Simulation summary

PBEsol gives Mg6Cd2Zn4Te3S9 [Pm] a directional harmonic mean hole mass ⟨1/m_h*⟩⁻¹ of 0.396 m0 and an E_mix (ref. Mg3CdZn2S6 and Mg3CdZn2Te6, both R3m) of 68.93 meV per atom.
HSE06 gives Ba2Ca3Ag2(001) [C2/m] (8.8 Å film) a theoretical band gap of 0.00 eV.
PBEsol gives the (11-20) surface of GaBP2 [P3m1] (8.7 Å film) an ionisation energy of 5.20 eV.
PBEsol predicts that Li substituting for Fe in Co2FeSi [Fm-3m] (1 in 8) has a density of states within about 0.4 eV of the Fermi energy of 0.855 states/eV per atom, a total spin moment per cell of 38.76 Bohr magnetons and a largest on-site spin moment of 2.755 Bohr magnetons.
r2SCAN predicts that ScSn3 [P63/mmc] has a volume of 24.6 Å³/atom.
SevenNet-l3i5 (machine-learned potential) gives Zr3Mn2Au [P4/mmm] an elastic tensor component C44 of 8.28 GPa and a Poisson's ratio from the Hill-averaged bulk and shear moduli of 0.436.
r2SCAN predicts that a free-standing 2D crystal of Hf2TiS5Se has an ionisation energy of 6.32 eV.
r2SCAN+SOC predicts that MgScZr2(110) [P4mm] (6.7 Å film) has a theoretical band gap of 0.00 eV.
SevenNet-0 (machine-learned potential) gives HfVCo2Si2 [Pmn21] a volume of 13.3 Å³/atom.
HISS+SOC predicts that YCuSTe(010) [P21/c] (11.0 Å film) has an ionisation energy of 5.79 eV.
r2SCAN predicts that a neutral O interstitial defect in Mo2C [Pnnm] (24-atom cell) (remark: doubtful: the average over energy may be far from the value at the Fermi level itself, and can even change the other way) has a density of states within about 0.4 eV of the Fermi energy of 0.516 states/eV per atom.
WC predicts that a Fe substitutional on Ga (site 1 of 2) in InGa2AlAs4 [Pmm2] (1 in 8) (remark: doubtful: the moment doesn't fit the electron count, so bands are partly filled on this k-mesh) has a total spin moment per cell of 4.379 Bohr magnetons and a largest on-site spin moment of 3.450 Bohr magnetons.
rev-vdW-DF2 gives a Pb substitutional on Sc in Sc2C [P-3m1] (1 in 18) a density of states within about 0.4 eV of the Fermi energy of 0.785 states/eV per atom.
r2SCAN gives MgPd5Zn2(100) [I4/mmm] (4.1 Å film) a vacuum work function of 4.47 eV.
r2SCAN+D3(BJ)-ATM gives Hf4ZrSe6Te4 [P3m1] a density of states within about 0.4 eV of the Fermi energy of 0.171 states/eV per atom.
LAK predicts that an As substitutional on Sb in Ga2SbS4 [I4/m] (1 in 4) (remark: doubtful: it includes the strain energy of another functional's geometry) has an energy of substitution of 0.70 eV.
HISS gives bcc Ta a volume of 18.1 Å³/atom. Measurements on it find a volume of 18.01 Å³/atom (diffraction).
LDA gives a neutral Y antisite on the Pd site (site 3 of 4) in YTi2Pd9 [P4/mmm] (24-atom cell) a density of states within about 0.4 eV of the Fermi energy of 0.474 states/eV per atom.
r2SCAN+D3(BJ) gives a free-standing 2D crystal of NbTe2 [P-6m2] (2 layers) a cleavage energy E_cl of 0.51 J m⁻².
PBEsol gives TiCoPtGa(100) [I-4m2] (9.6 Å film) a density of states within about 0.2 eV of the Fermi energy of 0.716 states/eV per atom.
r2SCAN+rVV10 predicts that Ti2W3C2N3 [P3m1] has a density of states within about 0.4 eV of the Fermi energy of 0.297 states/eV per atom, a spin polarization near the Fermi level of -10.94 % and a largest on-site spin moment of 0.525 Bohr magnetons.
r2SCAN gives a neutral Sc-on-Pd antisite (site 3 of 5) in ScVPd14 [P4/mmm] (32-atom cell) a density of states within about 0.4 eV of the Fermi energy of 0.925 states/eV per atom, a spin polarization near the Fermi level of 15.76 %, a total spin moment per cell of 3.459 Bohr magnetons and a largest on-site spin moment of 1.768 Bohr magnetons.
PBEsol predicts that a (0001) film of Mg2Sc3Pd4 (about 9 Å thick (on the ordered crystal's own axes), with Y for the outermost Sc) has a density of states within about 0.2 eV of the Fermi energy of 0.711 states/eV per atom.
AM05 gives a neutral I antisite on the Hf site in Cs2HfBrI5 [I4mm] (36-atom cell) a total spin moment per cell of 0.998 Bohr magnetons and a largest on-site spin moment of 0.326 Bohr magnetons.